Simulation summary

TiVTe4 (P2/m) by rVV10 -> volume per atom 27 Å^3/atom
PbSnSTe (P4/mmm) by LDA -> volume per atom 28 Å^3/atom
KSrCO₃F (P6̄m2, no. 187) by PBEsol -> volume per atom 16 Å^3/atom; vs lab value: volume = 16.07 Å³/atom (293 K, diffraction)
BiSb₃Te₆ (Cm, no. 8) by SevenNet-0+D3(BJ) (machine-learned potential) -> volume per atom 32 Å^3/atom
CsCl-type IrGa (Pm3̄m, no. 221) by PET-OMat-S (machine-learned potential) -> volume per atom 14 Å^3/atom; vs lab value: volume = 13.55 Å³/atom (diffraction)
Nb (Im-3m) by PET-OMAD-S (machine-learned potential) -> volume per atom 18 Å^3/atom; vs lab value: volume = 18.56 Å³/atom (diffraction)
ordered Sn₀.₅Ge₀.₅O₂ (I4₁/a, no. 88) by SevenNet-l3i5 (machine-learned potential) -> volume per atom 11 Å^3/atom
Ti₄Ta₂HfVSi₈ (Cmmm, no. 65) by PET-OMat-S (machine-learned potential) -> volume per atom 15 Å^3/atom
CdI2-type MgI₂ by rev-vdW-DF2 -> volume per atom 34 Å^3/atom; vs lab value: volume = 34.18 Å³/atom (150 K, diffraction)
antifluorite Mg₂Ge by PBE -> volume per atom 22 Å^3/atom
InGaAlAsSb₂ (Cm, no. 8) by MS2 -> volume per atom 29 Å^3/atom
LiBaF₃ (Pm3̄m, no. 221) by SevenNet-l3i5 (machine-learned potential) -> volume per atom 13 Å^3/atom
fcc Ti by revPBE -> volume per atom 18 Å^3/atom; vs lab value: Ti (P63/mmc): volume = 17.66 Å³/atom (diffraction)
wurtzite MgSe (P63mc) by PET-OMat-S (machine-learned potential) -> volume per atom 27 Å^3/atom
ordered Sn₀.₅Si₀.₅O₂ (P321, no. 150) by SevenNet-l3i5 (machine-learned potential) -> volume per atom 20 Å^3/atom
Hf2Si2PCl (P4mm) by PBEsol -> volume per atom 17 Å^3/atom
ZrTaC₂ (R3̄m, no. 166) by SevenNet-0 (machine-learned potential) -> volume per atom 12 Å^3/atom
ordered KI₀.₂₅Cl₀.₇₅ (Pm3̄m, no. 221) by PBE+SOC -> volume per atom 37 Å^3/atom
CdZn5S4Se2 (Cm) by MACE-MPA-0+D3(BJ) (machine-learned potential) -> volume per atom 21 Å^3/atom
AgBiPI (R3m, no. 160) by PBEsol -> volume per atom 26 Å^3/atom
ZrTiO4 (P21212) by PET-OMAD-S (machine-learned potential) -> volume per atom 11 Å^3/atom
galena (PbS) (Fm3̄m, no. 225) by r2SCAN -> volume per atom 27 Å^3/atom; vs lab value: volume = 25.98 Å³/atom (200 K, diffraction)
MnP-type PdGe (Pnma, no. 62) by PBEsol -> volume per atom 16 Å^3/atom; vs lab value: volume = 15.75 Å³/atom (diffraction)
rock-salt ZnO by PET-OMat-S (machine-learned potential) -> volume per atom 10 Å^3/atom; vs lab value: ZnO (P63mc): volume = 11.80 Å³/atom (diffraction)
NaCuCl₂ (P3m1, no. 156) by PBEsol -> volume per atom 23 Å^3/atom
ordered Si₀.₅Ge₀.₅C (P4̄m2, no. 115) by PET-OMAD-S (machine-learned potential) -> volume per atom 11 Å^3/atom
Hf2ZrS3 (R32) by MACE-MPA-0 (machine-learned potential) -> volume per atom 17 Å^3/atom
SiGe₅ (P2₁, no. 4) by vdW-DF -> volume per atom 23 Å^3/atom
Rb₂O (R3̄m, no. 166) by PBE -> volume per atom 35 Å^3/atom; vs lab value: Rb2O (Fm-3m): volume = 25.52 Å³/atom (diffraction)
MgZn₂Se₃ (P3m1, no. 156) by r2SCAN -> volume per atom 24 Å^3/atom
L12 Fe₃Ni (Pm3̄m, no. 221) by PET-OMat-S (machine-learned potential) -> volume per atom 12 Å^3/atom
Ta₂BP (R3̄m, no. 166) by PBEsol -> volume per atom 14 Å^3/atom